Simulation summary

Ga3PSb2 in Imm2 by MACE-MPA-0 (machine-learned potential) (remark: without LO-TO splitting) → maximum zone-center phonon frequency (no LO-TO splitting) 337 cm⁻¹
ZrAgS2 in R3m by GGA-PBE (remark: without LO-TO splitting) → maximum zone-center phonon frequency (no LO-TO splitting) 306 cm⁻¹
BaSi2 in P4132, at the lattice parameters of SrSi2 by PET-OMat-S (machine-learned potential) (remark: without LO-TO splitting) → maximum zone-center phonon frequency (no LO-TO splitting) 391 cm⁻¹ [experimental value: BaSi2 (orthorhombic, Pnma): highest zone-centre phonon 486 cm⁻¹ (film, Raman microscopy)]
SnGeSi6 in R3m, biaxially strained by +1.2% in the (0001) plane by GFN1-xTB (tight binding) (remark: without LO-TO splitting) → maximum zone-center phonon frequency (no LO-TO splitting) 446 cm⁻¹
ZnMgO2 in P3m1, [1-100] axis strained by -1.5%, remaining dimensions unchanged by GGA-PBE (remark: without LO-TO splitting) → maximum zone-center phonon frequency (no LO-TO splitting) 528 cm⁻¹
wurtzite CdS in P63mc, +2% uniaxial strain along [11-20] by GGA-PBEsol (remark: without LO-TO splitting) → maximum zone-center phonon frequency (no LO-TO splitting) 294 cm⁻¹ [experimental value: CdS (F-43m): highest zone-centre phonon 246 cm⁻¹ (film, 4.1 nm, 100 K, in situ resonant Raman)]
InAlO3 in I4/mcm by SevenNet-l3i5 (machine-learned potential) (remark: without LO-TO splitting) → maximum zone-center phonon frequency (no LO-TO splitting) 852 cm⁻¹
CdAl2GeO6 in R3 by SevenNet-l3i5 (machine-learned potential) (remark: without LO-TO splitting) → maximum zone-center phonon frequency (no LO-TO splitting) 704 cm⁻¹
BiLiO3 in R-3, at the lattice parameters of LiNbO3 by r²SCAN (remark: without LO-TO splitting) → maximum zone-center phonon frequency (no LO-TO splitting) 619 cm⁻¹
Sc2AlN3 in Immm, +1.5% biaxial strain in the (001) plane by CHGNet 0.3.0+D3(BJ) (machine-learned potential) (remark: without LO-TO splitting) → maximum zone-center phonon frequency (no LO-TO splitting) 539 cm⁻¹
Ta2GaAl in Cmmm by MACE-MPA-0 (machine-learned potential) (remark: without LO-TO splitting) → maximum zone-center phonon frequency (no LO-TO splitting) 259 cm⁻¹
AlPd3 in Pm-3m, at the lattice parameters of Ni3Al by EAM (force field) (remark: without LO-TO splitting) → maximum zone-center phonon frequency (no LO-TO splitting) 386 cm⁻¹
GeSi3 in P-4m2, +3.6% equibiaxial strain in (100), other strain components zero by GGA-PBEsol (remark: without LO-TO splitting) → maximum zone-center phonon frequency (no LO-TO splitting) 458 cm⁻¹ [experimental value: Si0.75Ge0.25 (diamond-type random alloy, Fd-3m): highest zone-centre phonon 502 cm⁻¹ (film, 300 K, Raman scattering)]
WS2 in P63/mmc, +2.4% equibiaxial strain in (0001), other strain components zero by PBE+D3(BJ) (remark: without LO-TO splitting) → maximum zone-center phonon frequency (no LO-TO splitting) 426 cm⁻¹ [experimental value: unstrained WS2 (P63/mmc): highest zone-centre phonon 438.3 cm⁻¹ (powder, 300 K, infrared reflectance)]
Hf2LaNaO6 in P4/mmm by MACE-MPA-0 (machine-learned potential) (remark: without LO-TO splitting) → maximum zone-center phonon frequency (no LO-TO splitting) 789 cm⁻¹
KAg2Cl3 in Immm, on the lattice of KNa2Cl3 by r²SCAN (remark: without LO-TO splitting) → maximum zone-center phonon frequency (no LO-TO splitting) 224 cm⁻¹
WSnO5 in Cm by PET-MAD-S 1.6 (machine-learned potential) (remark: without LO-TO splitting) → maximum zone-center phonon frequency (no LO-TO splitting) 936 cm⁻¹
NiBa2Cl4I2 in I4/mmm by MACE-MPA-0 (machine-learned potential) (remark: without LO-TO splitting) → maximum zone-center phonon frequency (no LO-TO splitting) 295 cm⁻¹
TaLaBa2O6 in Pmm2, at 4 GPa by GGA-PBEsol (remark: without LO-TO splitting) → maximum zone-center phonon frequency (no LO-TO splitting) 807 cm⁻¹
wurtzite SiGe in P63mc, +3% equibiaxial strain in (0001), other strain components zero by Tersoff (force field) (remark: without LO-TO splitting) → maximum zone-center phonon frequency (no LO-TO splitting) 423 cm⁻¹ [experimental value: Si0.5Ge0.5 (diamond-type random alloy, Fd-3m): highest zone-centre phonon 490 cm⁻¹ (film, 300 K, Raman scattering)]
CsCl-type RbI, biaxially strained by +1% in the (001) plane by GGA-PBEsol (remark: without LO-TO splitting) → maximum zone-center phonon frequency (no LO-TO splitting) 60 cm⁻¹ [experimental value: RbI (Fm-3m): highest zone-centre phonon 76 cm⁻¹ (film, far-infrared transmission)]
NbHfC2 in P4/mmm by r²SCAN (remark: without LO-TO splitting) → maximum zone-center phonon frequency (no LO-TO splitting) 618 cm⁻¹
CuPtHf2 in P4/mmm by SevenNet-l3i5 (machine-learned potential) (remark: without LO-TO splitting) → maximum zone-center phonon frequency (no LO-TO splitting) 154 cm⁻¹
GeSb2Se2Te2 in I-4m2 by SevenNet-l3i5 (machine-learned potential) (remark: without LO-TO splitting) → maximum zone-center phonon frequency (no LO-TO splitting) 149 cm⁻¹
SnGeO4 in Cmmm by PET-OMat-S (machine-learned potential) (remark: without LO-TO splitting) → maximum zone-center phonon frequency (no LO-TO splitting) 739 cm⁻¹
SiO2 in P6322, at 8 GPa by non-SCC DFTB (tight binding) (remark: without LO-TO splitting) → maximum zone-center phonon frequency (no LO-TO splitting) 1320 cm⁻¹ [experimental value: SiO2 (P42/mnm) at ambient pressure: highest zone-centre phonon 966.2 cm⁻¹ (Raman)]
rock-salt ZnO in Fm-3m by PBE+D3(BJ) (remark: without LO-TO splitting) → maximum zone-center phonon frequency (no LO-TO splitting) 235 cm⁻¹ [experimental value: ZnO (P63mc): highest zone-centre phonon 551.7 cm⁻¹ (single crystal, 10 K, inelastic neutron scattering)]
Al2LaGe2 in P-3m1, biaxially strained by +1.5% in the (0001) plane by GGA-PBEsol (remark: without LO-TO splitting) → maximum zone-center phonon frequency (no LO-TO splitting) 279 cm⁻¹
Nb2Hf2ZrN5 in R3m by PET-OMAD-S (machine-learned potential) (remark: without LO-TO splitting) → maximum zone-center phonon frequency (no LO-TO splitting) 560 cm⁻¹
TaTl3Se4 in I-43m, at the lattice parameters of Tl3VSe4 by GGA-PBEsol (remark: without LO-TO splitting) → maximum zone-center phonon frequency (no LO-TO splitting) 276 cm⁻¹
cubic SrF2 in Fm-3m by GGA-PBEsol (remark: without LO-TO splitting) → maximum zone-center phonon frequency (no LO-TO splitting) 284 cm⁻¹ [experimental value: highest zone-centre phonon 383 cm⁻¹ (fluorite, 300 K)]
Ga2CaSi2O8 in P-3c1 by MACE-MPA-0 (machine-learned potential) (remark: without LO-TO splitting) → maximum zone-center phonon frequency (no LO-TO splitting) 1145 cm⁻¹